DFT results

δ-SrSiO3 | HSE06 hybrid DFT | calculated direct band gap: 6.19 eV | calculated band gap including spin-orbit coupling: 6.19 eV
La3O3(O2)2 (space group C2/m) | HSE06 hybrid DFT | calculated direct band gap: 2.61 eV
HgInGaS4 (space group I-4) | HSE06+D3 | calculated direct band gap: 2.45 eV | calculated band gap including spin-orbit coupling: 2.42 eV | theoretical density: 5.17 g/cc | energy relative to competing phases: 31 meV atom⁻¹ [lab value: HgInGaS4 (hexagonal): band gap 2.41 eV]
Cs8K4SiTe3F10 (space group I4/mmm) | HSE06 hybrid DFT | calculated direct band gap: 2.89 eV | calculated band gap including spin-orbit coupling: 2.70 eV | theoretical density: 3.95 g/cc | energy relative to competing phases: 47 meV atom⁻¹
Ag2GaBO4 (space group I-4) | r²SCANh | calculated direct band gap: 2.17 eV | calculated band gap including spin-orbit coupling: 1.75 eV | theoretical density: 6.70 g/cc | energy relative to competing phases: 68 meV atom⁻¹
K2V(PO4)2 (space group P-3) | r²SCAN+U | calculated direct band gap: 1.10 eV
CsAgHfTe3 (space group Cmcm) | HSE06 hybrid DFT | calculated direct band gap: 0.42 eV | calculated band gap including spin-orbit coupling: 0.24 eV
LiNb3O8 (space group P21/c) | HSE06 hybrid DFT | calculated direct band gap: 4.69 eV [lab value: band gap 3.89 eV (powder, optical absorption edge)]
YIrTe4 (space group Pnma) | HSE06 hybrid DFT | calculated direct band gap: 1.03 eV | calculated band gap including spin-orbit coupling: 0.45 eV
MoO3 (space group P6_3cm) | HSE06 hybrid DFT | calculated direct band gap: 3.30 eV [lab value: MoO3 (orthorhombic alpha-MoO3, Pnma): smallest direct gap 3.2 eV (nanostructure, diffuse reflectance spectroscopy)]
Rb4P3 (space group Cmcm) | HSE06 hybrid DFT | calculated direct band gap: 0.79 eV
Al4Ge3O12 (space group P2/m) | HSE06 hybrid DFT | calculated direct band gap: 4.79 eV
V2O5 (space group P6_3/m) | HSE06 hybrid DFT | calculated direct band gap: 3.87 eV [lab value: V2O5 (Pmmn): smallest direct gap 2.3 eV (powder, diffuse reflectance)]
CaY2Te4 (space group R-3m) | HSE06 hybrid DFT | calculated direct band gap: 2.47 eV | calculated band gap including spin-orbit coupling: 1.46 eV
Li3NbO4 (space group I-43m) | HSE06 hybrid DFT | calculated direct band gap: 5.52 eV | calculated band gap including spin-orbit coupling: 5.51 eV
LaF3 (space group Pnma) | HSE06 hybrid DFT | calculated direct band gap: 9.75 eV [lab value: LaF3 (P-3c1): band gap 10.0 eV (approximate value)]